DFT results

damiaoite (In2Pt) by DFT (PBE) => average DOS within approximately ±0.2 eV of the Fermi level 0.396 states/eV per atom, average band velocity magnitude at EF 11.05 10⁵ m/s
MoSeTe (Pm), sheet, 1 layer by DFT-LDA => average DOS within approximately ±0.2 eV of the Fermi level 0.238 states/eV per atom
(110) ordered Hf0.5Ti0.5N surface (P4/mmm, #123), 6.6 Å thick by DFT (PBEsol) => average DOS within approximately ±0.2 eV of the Fermi level 0.412 states/eV per atom
ordered PtGe0.5Si0.5, (100) surface slab, ~10 Å slab cut parallel to {110} of the tetragonal parent structure, with Ti occupying the outermost Ge sites by DFT (PBEsol) => average DOS within approximately ±0.2 eV of the Fermi level 0.470 states/eV per atom
Fe3Sn (P63/mmc) by DFT (PBE) => average DOS within approximately ±0.2 eV of the Fermi level 0.624 states/eV per atom, spin polarization P close to the Fermi level -5.80 %, maximum local spin moment 2.232 Bohr magnetons; vs observed: ordered moment = 2.27 μB (single crystal, for Fe, 2 K, SQUID saturation magnetisation per Fe)
Co, (0001) surface slab, around 10 Å in thickness by DFT (PBEsol) => average DOS within approximately ±0.2 eV of the Fermi level 0.955 states/eV per atom, spin polarization P close to the Fermi level -66.14 %, maximum local spin moment 1.712 Bohr magnetons
NiGe, (100) surface slab, thickness ≈ 8 Å, Si substituted for the outermost Ge by DFT (PBE) (remark: doubtful) => average DOS within approximately ±0.2 eV of the Fermi level 0.584 states/eV per atom
(001) Ga4Ni3 surface (C2/m, #12), 13.7 Å thick by DFT (PBE) => average DOS within approximately ±0.2 eV of the Fermi level 0.501 states/eV per atom
Co2Rh, (001) surface slab, roughly 12 Å in thickness, a {110} face of the cubic parent, outermost cobalt substituted with ruthenium by DFT (PBEsol) => average DOS within approximately ±0.2 eV of the Fermi level 1.463 states/eV per atom, spin polarization P close to the Fermi level -12.77 %, maximum local spin moment 1.705 Bohr magnetons
Sn (Imma, #74) by AM05 => average DOS within approximately ±0.2 eV of the Fermi level 0.493 states/eV per atom, average band velocity magnitude at EF 12.46 10⁵ m/s
(010) ordered W0.25Mo0.75 surface (Immm, #71), 6.7 Å thick by DFT-LDA => average DOS within approximately ±0.2 eV of the Fermi level 0.977 states/eV per atom
fcc Ti by DFT (PBE) => average DOS within approximately ±0.2 eV of the Fermi level 1.648 states/eV per atom, average band velocity magnitude at EF 3.549 10⁵ m/s
(111) In3Lu surface (Pm-3m, #221), 7.8 Å thick by DFT (PBEsol) (remark: doubtful) => average DOS within approximately ±0.2 eV of the Fermi level 0.569 states/eV per atom
TaBiS2Se2 (Cm, #8), two-dimensional structure, 1-layer slab by DFT-LDA => average DOS within approximately ±0.2 eV of the Fermi level 0.262 states/eV per atom
(100) FeNaAs surface (P4/nmm, #129), 5.9 Å thick by DFT (PBE) (remark: doubtful) => average DOS within approximately ±0.2 eV of the Fermi level 1.282 states/eV per atom
1T-FeCl2 (P-3m1, #164), two-dimensional structure, 2 ML by PW91 => average DOS within approximately ±0.2 eV of the Fermi level 0.761 states/eV per atom, spin polarization P close to the Fermi level -100 %, maximum local spin moment 3.530 Bohr magnetons